Simulation summary

Crystal & Space group & Case & Theory & Remark & Result & experimental value \\
\hline
CN$_2$Zr$_3$ & P-3m1, #164 & - & PET-OMAD-S (machine-learned potential) & without LO-TO splitting & highest phonon wavenumber at q = 0 (without LO–TO splitting) 594 cm⁻¹ & - \\
IrTa & Cmmm, #65 & keeping the VIr lattice & HSE06 & without LO-TO splitting & highest phonon wavenumber at q = 0 (without LO–TO splitting) 281 cm⁻¹ & - \\
Be$_3$Mg$_5$S$_6$Se$_2$ & P3m1, #156 & - & MACE-MPA-0 (machine-learned potential) & - & elastic constant C$_{44}$ 12.52 GPa; isotropic Poisson ratio (VRH) 0.351; v$_L$ (polycrystal) 5.928 km s⁻¹; v$_t$ (polycrystal) 2.842 km s⁻¹; Debye temperature from elastic constants 346.4 K & - \\
AlGa$_3$LuTi$_2$ & Fmm2, #42 & - & OFR2 & - & average volume per atom 17.0 Å³ per atom & - \\
AgAuMgY & F-43m, #216 & - & LDA & - & density of electronic states g(E) within roughly 0.2 eV on either side of the Fermi level 0.609 states/eV per atom; mean magnitude of the group velocity on the Fermi surface 5.973 10⁵ m/s; G$_{Hill}$ 20.73 GPa; VRH Young's modulus 57.95 GPa; elastic constant C$_{11}$ 120.1 GPa; elastic constant C$_{12}$ 82.05 GPa & - \\
CdMg$_3$O$_6$Zn$_2$ & P3m1, #156 & - & r2SCAN & - & calculated minimum direct band gap 0.945 eV & - \\
chalcopyrite lithium aluminum telluride & - & - & LDA & - & average volume per atom 28.7 Å³ per atom & - \\
Ir$_3$Rh & Pm-3m, #221 & - & HSE06 & doubtful & mean magnitude of the group velocity on the Fermi surface 6.311 10⁵ m/s & - \\
Ba2CuO2F & R-3m & +2% biaxial strain in the (0001) plane & SevenNet-l3i5 (machine-learned potential) & - & average volume per atom 22.8 Å³ per atom & - \\
Al5N2As3 & Imm2 & - & PET-OMat-S (machine-learned potential) & - & softest optical mode frequency at q = 0 (negative if unstable) 88.97 cm⁻¹ & - \\
GeHf$_3$O$_8$ & Immm, #71 & - & optB88-vdW & - & average volume per atom 11.8 Å³ per atom & - \\
silicon diselenide & I-42d, #122 & - & WC & doubtful & hole effective mass (harmonic mean over directions) 0.473 m_e & - \\
LaPdSiZn$_2$ & I4mm, #107 & - & MACE-MPA-0 (machine-learned potential) & - & B$_0$ 79 GPa & - \\
gamma-indium monoselenide & - & - & rVV10 & without LO-TO splitting & highest phonon wavenumber at q = 0 (without LO–TO splitting) 211 cm⁻¹ & highest zone-centre phonon 227 cm⁻¹ (gamma (layered), Raman) \\
Au3Zn & P63/mmc & - & MACE-MPA-0 (machine-learned potential) & - & ΔE$_f$ -0.13 eV per atom & - \\
Ga$_2$Ni$_4$YZr & P-6m2, #187 & - & MACE-MPA-0 (machine-learned potential) & - & B$_0$ 116 GPa & - \\